Simulation summary

[rVV10] TaSe5 in Cmcm, at 1.5 GPa: average volume per atom = 25 Å³/atom
[PBEsol] Lu8O8H7F in R3m, at 20 gigapascals: effective mass of electrons = 0.81 m_0
[HSE06] InScLa2O6 in P21/c, at 9 gigapascals: unit-cell edge length a = 8.026 Å, b lattice parameter = 5.605 Å, length of lattice vector c = 5.766 Å, crystal density = 6.832 g/cm^3, average nearest-neighbor distance = 2.135 Å, shortest La–X distance (X in the first shell) = 2.343 Å
[HSE06] ZrBaO3 in I4/mcm, shear strain of +6.75% between the [110] and [001] directions: calculated bandgap = 4.4 eV [experiment: unstrained ZrBaO3 (cubic perovskite, Pm-3m): band gap = 4.76 eV (UV-visible transmittance)]
[PBEsol] CoCu2Sr2O2S2 in I4/mmm: enthalpy of formation = -1.4 eV/atom
[HSE06] Ni2NbSi in Fm-3m: electronic density of states near the Fermi level (within about 0.2 eV) = 0.325 states/eV per atom, mean Fermi velocity ⟨vF⟩ = 6.622 10⁵ m/s
[mBJ] rhombohedral Al4C3 in R-3m, shear strain of +3.6% between the [1-100] and [11-20] directions: effective mass of electrons = 0.36 m_0
[HSE06+D3] n-butane (C4H10), -1.2% biaxial strain parallel to (001): calculated bandgap = 8.5 eV
[PBEsol+DMFT] Co2Ru3 in I4/mmm, +1.2% [001] uniaxial strain: largest persistent d-electron local moment in the paramagnet = 0.555 μ_B, largest instantaneous d-electron local moment = 1.588 μ_B, m*/m_band = 1.663
[SG4] Sr4O2TeSe in Amm2: calculated lowest direct band-gap energy E_dir = 1.468 eV
[r2SCAN] TiIn2AlO6 in R3, -1% biaxial strain in the (0001) plane: relative change in the (0001) interplanar spacing = 1.007 %
[PBEsol] Heusler AlCo2Nb: average volume per atom = 13 Å³/atom
[MACE-MPA-0 (machine-learned potential)] Rh2Cr in Pnma: Hill-averaged shear modulus GH = 117.2 GPa, modulus of elasticity (Hill average) = 299.2 GPa, Voigt-Reuss-Hill Poisson ratio ν_VRH = 0.277, polycrystalline longitudinal elastic wave velocity vl = 5.969 km/s, shear sound speed (polycrystalline) = 3.315 km/s, ΘD (elastic) = 463.0 K
[HSE06] NbTaBi2O8 in P2/c, in the unit cell of Bi2TaVO8: calculated bandgap = 3.8 eV
[HSE06] Ti3MoCo2Cu2 in P4mm: enthalpy of formation = 0.1 eV/atom
[r2SCAN] Mo3Ta in Fm-3m: average volume per atom = 16 Å³/atom
[r2SCAN+rVV10] CoTaSe5 in Cmcm, in the unit cell of TaCoTe5 (remark: doubtful: the cells may be in different spin or electronic states, so their differences needn't come from the stated change): electronic density of states near the Fermi level (within about 0.4 eV) = 0.284 states/eV per atom
[r2SCAN+rVV10] TaPtSi in F-43m: enthalpy of formation = -0.3 eV/atom
[MACE-MPA-0 (machine-learned potential)] SnUS in P4/nmm: B0 = 71 GPa
[HSE06] PuSe2 in P4/nmm, +1% biaxial strain parallel to (001): calculated bandgap = 0.0 eV
[r2SCAN] PdNb5TiTa in Immm, -1.2% [100] uniaxial strain: unit-cell edge length a = 6.400 Å, b lattice parameter = 6.550 Å, length of lattice vector c = 6.596 Å, crystal density = 9.605 g/cm^3, average nearest-neighbor distance = 2.822 Å, shortest Pd–X distance (X in the first shell) = 2.822 Å
[SevenNet-l3i5 (machine-learned potential)] Sc2YS in R-3m: enthalpy of formation = -0.9 eV/atom
[HSE06] GaZn2AgS4 in Ama2: crystal density = 4.338 g/cm^3, average nearest-neighbor distance = 2.321 Å, unit-cell edge length a = 7.688 Å, b lattice parameter = 7.751 Å, length of lattice vector c = 11.22 Å
[MACE-MPA-0 (machine-learned potential)] Mg3CrO6 in R3: average volume per atom = 10 Å³/atom